{"formula": "trigonal GaAl2PAs2", "sg": "P3m1, No. 156", "case": "(0001) plane strained biaxially by +2.25%", "xc": "DFT (PBE)", "remark": "doubtful", "average high-frequency dielectric constant": 10.76}
{"formula": "tetragonal BaAl2SnO6", "sg": "P4/mmm, No. 123", "xc": "DFT (PBEsol)", "average volume per atom [Å^3/atom]": 11}
{"formula": "cubic SrSn3", "sg": "Pm-3m, No. 221", "xc": "MACE-MPA-0 (machine-learned potential)", "formation enthalpy [eV atom⁻¹]": -0.4}
{"formula": "cubic Ga4PN3", "sg": "P-43m, No. 215", "xc": "DFT (PBEsol)", "remark": "doubtful", "empirically estimated Vickers hardness [GPa]": 11.63, "aggregate compressional wave velocity V_P [km s⁻¹]": 6.743, "polycrystalline shear wave velocity [km s⁻¹]": 3.749, "Debye temperature from elastic wave velocities [K]": 524.2}
{"formula": "rhombohedral magnesium metastannate", "sg": "R32, No. 155", "xc": "SevenNet-l3i5 (machine-learned potential)", "average volume per atom [Å^3/atom]": 12}
{"formula": "hexagonal tantalum arsenide", "sg": "P-6m2, No. 187", "xc": "DFT (PBEsol)", "formation enthalpy [eV atom⁻¹]": -0.6}
{"formula": "BiTiO3", "sg": "R-3c", "xc": "MACE-MPA-0 (machine-learned potential)", "wavenumber of the lowest-lying optical phonon at the Brillouin zone centre (negative if imaginary) [cm⁻¹]": -144.5}
{"formula": "LuAlTa2O8", "sg": "P2", "xc": "DFT (PBEsol)", "hole eff. mass (directional harmonic avg.) [m0]": 1.855}
{"formula": "zinc-blende AlP", "sg": "F-43m", "case": "+2.4% biaxial strain in the (110) plane", "xc": "GFN1-xTB (tight binding)", "average volume per atom [Å^3/atom]": 22}
{"formula": "rock-salt InN", "sg": "Fm-3m", "observed": "InN (P63mc): volume 15.39 Å³/atom (diffraction)", "xc": "TPSS", "average volume per atom [Å^3/atom]": 13}
{"formula": "NaLiSe2", "sg": "P63/mmc", "xc": "DFT (PBEsol)", "formation enthalpy [eV atom⁻¹]": -0.8}
{"formula": "indium monotelluride", "case": "sheet", "xc": "HSE06@PBE", "calculated E_g^dir [eV]": 1.954}